Calculated properties

Ag8SnSe6 [Pmn21] by r²SCAN (remark: it relaxed far from the starting structure) => energy of formation -0.20 eV/atom; vs measured: formation enthalpy -320 kJ/mol (from the EMF of concentration cells)
AuCu3-type Pt$_{3}$Y by r2SCAN+rVV10, corrected for spin-orbit coupling => energy of formation -1.00 eV/atom; vs measured: formation enthalpy -348 kJ/mol, or -0.901 eV per atom (give or take 0.021, by direct synthesis calorimetry)